Simulation summary

| crystal | symmetry | functional | atomic volume [Å³/atom] | expt. |
|---|---|---|---|---|
| Y4ZrSb5 | #139 | r2SCAN+rVV10 | 28.4 | - |
| C7H2BrCl2N | #14 | r2SCAN+rVV10 | 15.1 | - |
| Pt2InGa3 | Pmc21 | DFT (r2SCAN) | 17.0 | - |
| Pu2Rh3Al | #166 | DFT (r2SCAN) | 17.7 | - |
| Mn3Fe2O8 | Pmn21 | r2SCAN+U | 10.4 | - |
| GdRh5Si3 | #176 | DFT (r2SCAN) | 15.0 | - |
| CaAg2Au4 | #139 | DFT (r2SCAN) | 19.6 | - |
| K2LiBaBr5 | #36 | r2SCAN+rVV10 | 31.0 | - |
| Sc8Ga2Al | Immm | DFT (r2SCAN) | 21.6 | - |
| HfZr3W8 | R3m | DFT (r2SCAN) | 18.4 | - |
| LaFeCoC2 | I-4m2 | DFT (r2SCAN) | 12.2 | - |
| NaBC6H3F5 | #4 | r2SCAN+rVV10 | 10.8 | volume = 11.77 Å³/atom (173 K, diffraction) |
| CuMgO2 | #141 | DFT (r2SCAN) | 9.5 | - |
| VCrGa | #12 | DFT (r2SCAN) | 13.4 | - |
| Cs3Cd2MnBr9 | P-3m1 | r2SCAN+U+rVV10 | 32.4 | - |
| Sr3HfRuO7 | #107 | DFT (r2SCAN) | 13.9 | - |
| Rb3AuPo | #176 | r2SCAN+rVV10 | 43.1 | - |
| K2TlCeSe4 | #10 | r2SCAN+rVV10 | 29.9 | - |
| Zr5Pb3Si | #193 | DFT (r2SCAN) | 22.0 | - |
| Y2RhAuGa4 | #38 | DFT (r2SCAN) | 18.5 | - |
| LaAtBr2 | #11 | r2SCAN+rVV10 | 34.0 | - |
| Ca6N3IF2 | #164 | DFT (r2SCAN) | 17.7 | - |
| Tb2Si2O7 | #2 | DFT (r2SCAN) | 12.0 | volume = 12.14 Å³/atom (diffraction) |
| C15H20BrNO3 | #4 | r2SCAN+rVV10 | 8.9 | - |